First-principles data

With DFT-LDA, we obtain for trigonal Cd8S7Se [P3m1] (+4.5% uniaxial strain along [1-100]) a calculated bandgap energy of 0.43 eV.
Calculations on monoclinic TaVF [Cm] (+1% biaxial strain in the (001) plane) with DFT (PBEsol) yield a calculated bandgap energy of 0.00 eV.
Calculations on orthorhombic NaLi2F3 [Immm] with HSE06@PBE yield a calculated bandgap energy of 9.77 eV.
Calculations on GeSc2Se2Te2 [Imm2] with HSE06 hybrid DFT yield a calculated bandgap energy of 0.91 eV.
In experiments on unstrained Ga0.5In0.5P (alloy, F-43m), the band gap is 1.85 eV (direct). Calculations on trigonal InGaP2 [P3m1] (+1.6% biaxial strain in the (0001) plane, other dimensions held) with DFT (PBEsol) yield a calculated bandgap energy of 0.47 eV.
Calculations on tetragonal lead titanate [P4mm] with HSE06 hybrid DFT yield a calculated bandgap energy of 2.98 eV.
Calculations on trigonal Ga2AlP3 [P3m1] with DFT (PBEsol) yield a calculated bandgap energy of 1.45 eV.
With DFT-LDA, we obtain for monoclinic TiHfGe2Si2 [C2] (on the lattice of TiTaGe2Si2) a calculated bandgap energy of 0.00 eV.
Calculations on WMoSSe3 [P3m1] with PBE0@PBE yield a calculated bandgap energy of 1.82 eV.
With rev-vdW-DF2, we obtain for rhombohedral Pb4Sb2S5Te2 [R-3m] a calculated bandgap energy of 0.21 eV.
With DFT-LDA, we obtain for orthorhombic WMoO6 [Pmn21] a calculated bandgap energy of 1.23 eV.
With DFT (PBE), we obtain for hexagonal PbTiN2 [P-6m2] a calculated bandgap energy of 0.00 eV.
With HSEsol, we obtain for tetragonal Ba2SnPbO6 [P4/mmm] (at 10 GPa) (remark: doubtful: the step to a band edge, which was taken from another method's bands, may not hold here) a calculated bandgap energy of 1.17 eV.
With revTPSS, we obtain for trigonal CrWN2 [P-3m1] (-1% uniaxial strain along [0001]) (remark: doubtful) a calculated bandgap energy of 0.00 eV.
Calculations on GaAlSb2 [P3m1] with r2SCAN meta-GGA yield a calculated bandgap energy of 0.53 eV.
With BLYP, we obtain for V2MoRu3Si3 [Amm2] (on the lattice of Ta2MoRu3Si3) a calculated bandgap energy of 0.00 eV.
In the lab, CdF2 (Fm-3m) shows a band gap of 8.0 eV (approximate). With HSE06 hybrid DFT, we obtain for fluorite cadmium fluoride a calculated bandgap energy of 4.55 eV.
With DFT-LDA, we obtain for orthorhombic Ti3NiSi4 [Pmm2] (at 8 GPa) a calculated bandgap energy of 0.00 eV.
With r²SCAN0, we obtain for tetragonal Hf3GeO8 [P-4m2] a calculated bandgap energy of 3.67 eV.
With DFT-LDA, we obtain for orthorhombic vanadium pentasulfide [Cmmm] (started as P2/m) a calculated bandgap energy of 0.00 eV.
Calculations on trigonal CuFeOTe [P3m1] with DFT (PBE) (remark: not the ground state) yield a calculated bandgap energy of 0.00 eV.
Experiment gives PbS (Fm-3m) a band gap of 0.4 eV (galena). Calculations on B1 lead sulfide with GW (G0W0@PBE) yield a calculated bandgap energy of 0.60 eV.
With DFT (PBEsol), we obtain for tetragonal CoNi3 [I4/mmm] (+2% uniaxial strain along [001]) a calculated bandgap energy of 0.00 eV.
When unstrained NaFe4Sb12 (Im-3) is measured, the band gap is 0 eV (a metal, no gap). With r2SCAN meta-GGA, we obtain for cubic NaFe4Sb12 [Im-3] (+4.5% biaxial strain in the (001) plane) a calculated bandgap energy of 0.00 eV.